compound & space group & case & functional & remark & result & experiment \\
\hline
ZnInNO & Pmc2$_1$ & (010) face, 11.6 Å thick layer & GW (G₀W₀@r2SCAN) & - & theoretical smallest direct gap 1.476 eV & - \\
magnesium zinc telluride (MgZn$_2$Te$_3$) & Cmc2$_1$ & (110) face, 12.8 Å thick layer & HISS & - & theoretical smallest direct gap 3.238 eV & - \\
magnesium nitride (Mg$_3$N$_2$) & R$\bar{3}$c & (11$\bar{2}$0) face, 5.4 Å thick layer & hybrid DFT (HSE06) & - & theoretical smallest direct gap 1.017 eV & bulk Mg3N2 (anti-bixbyite, Ia-3): band gap = 2.8 eV \\
B$_5$N$_4$P & I$\bar{4}$ & - & hybrid DFT (HSE06) & - & theoretical smallest direct gap 4.853 eV & - \\
ZrMo$_2$SiC$_4$ & P3m1 & (11$\bar{2}$0) face, 6.8 Å thick layer & HISS+SOC & doubtful & theoretical smallest direct gap 0.501 eV & - \\
Ba$_2$GeO$_2$Te$_2$ & P2$_1$/m & (010) face, 9.6 Å thick layer & DFT-PBEsol & - & theoretical smallest direct gap 1.430 eV & - \\
SrV2O6 & C2/m & (110) surface, 6.7 Å film & hybrid DFT (HSE06) & doubtful: the cells may differ in a second way, such as a distortion that only some of them made, so their differences needn't come from the stated change & theoretical smallest direct gap 4.216 eV & - \\
cesium aluminum hydride (CsAlH$_2$) & Cmcm & (100) face, 8.9 Å thick layer & hybrid DFT (HSE06) & - & theoretical smallest direct gap 0.349 eV & - \\
cadmium mercury zinc sulfide (CdHg$_2$ZnS$_4$) & I$\bar{4}$2m & - & HISS+SOC & - & theoretical smallest direct gap 1.778 eV & - \\
strontium zirconium oxide (SrZrO$_3$) & C2/c & - & rSCAN & - & theoretical smallest direct gap 4.746 eV & - \\
rhombohedral ScCuO$_2$ & - & (11$\bar{2}$0) face, 9.6 Å thick layer & DFT-PBEsol & - & theoretical smallest direct gap 2.292 eV & bulk ScCuO2 (3-layer polytype, R-3m): optical gap = 3.88 eV (powder, UV-vis absorption spectra) \\
Ti$_6$CSb$_2$ & Fm$\bar{3}$m & (111) face, 4.8 Å thick layer & hybrid DFT (HSE06) & doubtful & theoretical smallest direct gap 0.299 eV & - \\
PtS2 & Fd-3m & - & HLE17 & - & theoretical smallest direct gap 1.567 eV & - \\
hafnium sulfide (HfS$_2$) & R$\bar{3}$m & 2D form, thickness of 4 layers & rVV10 & - & theoretical smallest direct gap 1.882 eV & - \\
Cd$_2$SnSiAs$_4$ & I$\bar{4}$ & (100) face, 12.0 Å thick layer & DFT-PBEsol & - & theoretical smallest direct gap 0.720 eV & - \\
Ca$_2$BN$_2$Cl & Pnma & (001) face, 13.4 Å thick layer & DFT (r2SCAN) & - & theoretical smallest direct gap 0.377 eV & bulk Ca2BN2Cl (Pnma): band gap = 3.99 eV (powder, diffuse reflectance) \\
Rb2NbO3F & I4mm & - & hybrid DFT (HSE06) & - & theoretical smallest direct gap 3.917 eV; hole mass (harmonic mean over directions) 1.597 m_e & - \\
orthorhombic CaTiO$_3$ & - & (001) face, 10.7 Å thick layer & HSEsol & - & theoretical smallest direct gap 4.182 eV & bulk CaTiO3 (orthorhombic perovskite, Pnma): smallest direct gap = 3.5 eV (Gamma-Gamma, approximate) \\
Sn2GeSi2 & C2/m & (001) surface, 11.5 Å film, hydrogen-capped & hybrid DFT (HSE06) & - & theoretical smallest direct gap 0.942 eV & - \\
ordered In$_{0.4}$Al$_{0.6}$N & C2 & - & HISS & - & theoretical smallest direct gap 3.829 eV & - \\
strontium magnesium tin nitride (SrMg$_3$SnN$_4$) & Cm & (010) face, 3.4 Å thick layer & hybrid DFT (HSE06) & - & theoretical smallest direct gap 1.306 eV & - \\
LaTaN$_2$O & Pbcm & (010) face, 8.4 Å thick layer & hybrid DFT (HSE06) & - & theoretical smallest direct gap 2.909 eV & bulk LaTaN2O (alloy, Imma): band gap = 2.0 eV (optical measurement) \\
rubidium niobium chloride (RbNbCl$_6$) & R$\bar{3}$ & (11$\bar{2}$0) face, 9.4 Å thick layer & hybrid DFT (HSE06) & - & theoretical smallest direct gap 3.603 eV & - \\
ordered Ge$_{0.75}$Si$_{0.25}$ & I$\bar{4}$2d & (110) face, slab thickness 15.9 Å, H-passivated & hybrid DFT (HSE06) & - & theoretical smallest direct gap 1.429 eV; surface energy relative to the bulk and H2 molecules 0.267 J/m² & - \\